Compound & Space group & Case & measured & Theory & Remark & Result \\
\hline
Na2Mo2O7 & C2/m & - & Na2Mo2O7 (Cmce): formation enthalpy -2245.1 kJ/mol (298 K) & HSE06 & - & formation energy -2.03 eV/atom \\
α-titanium monoxide & C2/m, no. 12 & - & - & PBEsol & - & shear modulus 114 GPa; Young's modulus 291 GPa \\
Al3Zr10N16 & R-3m & - & - & r2SCAN & - & width of the clear window above the lowest plasmon 0.44 eV; width of the hyperbolic range of photon energy 0.12 eV; chroma C* 5; lightness L* 57; redness a* 2; yellowness b* -4 \\
PtSeS(112̄0) & P3m1, no. 156 & - & - & r2SCAN+rVV10 & - & surface energy 1.38 J/m2 \\
barium aluminum nitride (BaAlN) & P4/nmm, no. 129 & - & - & vdW-DF3-opt2 & - & magnetic moment 0.00 μB/atom \\
nickel manganese gallium oxide (NiMn₂GaO₆) & P1, no. 1 & (011̄2) surface & - & r2SCAN & - & surface energy 1.10 J/m2 \\
lithium uranium phosphide (Li₂UP₂) & P3̄m1, no. 164 & - & - & r2SCAN+rVV10 & - & density 5.50 g/cm³; energy above competing phases -2 meV/atom; cohesive energy 4.25 eV/atom \\
Ac4Si3 & I-43d & - & - & r2SCAN & - & magnetic moment 0.00 μB/atom \\
CuB₃P₂S₂ & P4̄m2, no. 115 & - & - & HSE06 & - & volume 12.9 Å³/atom \\
magnesium cobaltite & P2/m, no. 10 & - & - & r2SCAN, Reuss's bound at 300 K & - & Reuss bulk modulus at 300 K by r2SCAN 163.8 GPa \\
MgRh2TiO6 & R3 & temperature: 300 & - & r2SCAN+U & - & lattice thermal conductivity along c at 300 K by the Boltzmann equation in r2SCAN+U 22.15 W/(m K); ratio of the lattice thermal conductivity to the linear expansion at 300 K in r2SCAN+U 3.66 MW/m \\
sodium lead nickel oxide (Na₂PbNiO₄) & C2/c, no. 15 & temperature: 300 & - & Boltzmann equation in the hybrid HSE06 & without scattering by spins & mean lattice thermal conductivity at 300 K by the Boltzmann equation in HSE06 3.56 W/(m K); lattice thermal conductivity in its worst direction at 300 K by the Boltzmann equation in HSE06 2.80 W/(m K); ratio of the best direction's lattice thermal conductivity to the worst's at 300 K by the Boltzmann equation in HSE06 1.72 \\
beta-V₂O(PO₄) & I4₁/amd, no. 141 & - & VP0.5O2.5 (alloy, C2/c): saturation moment per atom 0.0775 μB (2 K, magnetisation) & r2SCAN & - & magnetic moment 0.62 μB/atom \\
samarium nickel antimonide (Sm₁₂Ni₂₇Sb₂₀) & P6̄, no. 174 & - & - & r2SCAN+rVV10 & - & bulk modulus 112 GPa \\
copper zinc platinum oxide (Cu₅ZnPt₂O₈) & Immm, no. 71 & - & - & r2SCAN+U & - & formation energy -0.87 eV/atom \\
LiCaTiTaO₆ & P2₁, no. 4 & - & - & HSE06 & - & calculated band gap 4.85 eV \\